Computed values

When Ca2ZnGa2 intermetallic (Cmcm) is calculated with r²SCAN+rVV10, the volume is 23 Å³ per atom.

When ZnPo (F-43m) is calculated with r²SCAN+rVV10, the magnetic moment is 0.0 μB per atom.

We ran r²SCAN, of the electrons alone, at long wavelengths on GaAlAs2 (P3m1) and found that its birefringence is 0.040 and its refractive index is 3.113.

We ran r²SCAN+rVV10 on Rb2ZrBr2Cl4 (I4/m) and found that its magnetic moment is 0.0 μB per atom.

We ran r²SCAN+D4 on hafnium nitride iodide (Cmcm) and found that its density is 6.95 g/cm³ and its energy above competing phases is 8 meV/atom.

When K2Bi2Ta2WO12 (Pc) is calculated with HSE06, the computed least direct gap is 2.54 eV.

We ran G0W0 with spin-orbit coupling on CsBiS2 (cesium bismuth sulfide) (R-3m) and found that its computed band gap is 1.7 eV. In the lab, CsBiS2 (γ) shows a band gap of 1.1 eV.

When Cs3In4Ga5 intermetallic (I-4m2) is calculated with r²SCAN with independent particles and r²SCAN's gap, where absorption reaches 1 per μm (remark: by direct transitions alone, 0.22 eV above the indirect gap), the photon energy at which absorption reaches 1 per μm is 0.45 eV.

When Cs3BiO4 (cesium bismuth oxide) (Pnma) is calculated with r²SCAN+rVV10, the magnetic moment is 0.0 μB per atom.

We ran r2SCAN on BaPdAg3 intermetallic (I4mm) and found that its formation energy is -0.2 eV per atom.

We ran r2SCAN on PdCl2 (Pnnm) and found that its volume is 26 Å³ per atom. Measurements on it find a volume of 23.33 Å³/atom (diffraction).

When Ba3Pd2Bi2S (barium palladium bismuth sulfide) (P6_3/mmc) is calculated with PBEsol, the ratio of the middle to the lowest plasma frequency is 13.6.